Compound, Space group, Case, experiment, Method, Remark, Calculated energy band gap [eV]
Cd2ZnTeO6, P21/c, start: HSE06, -, G0W0@HSE06 with spin-orbit coupling, -, 3.57
ScGe2, Cmcm, -, "band gap = 0 eV (a metal, no gap)", r2SCAN, -, 0.00
Li2CN2, P63/mmc, -, -, TASK, -, 5.40
ScSbCl6, R3, -, -, HSE06, -, 4.31
Pb3O2Br2, Pnma, -, -, HSE06, -, 3.17
TaO(PO4), Cc, -, -, HSE06, -, 5.37
OsTeS, P213, -, -, HSE06, -, 0.87
hexagonal OsB, -, -, -, PBEsol, -, 0.00
NiCr2Se2S2, C2/m, -, -, HSE06, -, 1.38
RbSn2Cl5, I4/mcm, -, -, HSE06, -, 3.78
CsInS2, C2/c, -, -, HSE06, -, 3.51
CaIn2Se4, R-3m, -, -, HSE06, -, 1.91
ScSeI, Pmmn, -, -, r2SCAN+rVV10, -, 1.69
TiOF2, Cmcm, -, "TiOF2 (cubic, Pm-3m): band gap = 2.97 eV (powder, UV-Vis diffuse reflectance)", HSE06, -, 4.15
SnGeTeI2, P3m1, -, -, HSE06, -, 1.33
Pb3GeBr8, R-3m, -, -, HSE06, -, 2.76
ErScO3, Pnma, -, -, HSE06, 4f levels left out, 6.39
SrLa3Cd2, P4/mmm, -, -, r2SCAN, -, 0.00
AcBiO2Se, Cm, spin polarization neglected, -, r2SCAN, -, 1.93
Ag2CuPSe4, Pmn21, -, -, HSE06, -, 1.31
BI3, P63/m, -, -, DD-r2SCANH with spin-orbit coupling, -, 4.43
ZnGeAs2, Pna21, -, "ZnGeAs2 (chalcopyrite, I-42d): band gap = 1.15 eV (at Γ)", HSE06, -, 1.18
PbSeO3, P21/m, -, band gap = 3.17 eV, HSE06, -, 4.12
In2Se3, C2/m, start: r²SCAN, In2Se3 (α): band gap = 1.35 eV, GW (G0W0@r2SCAN), -, 1.51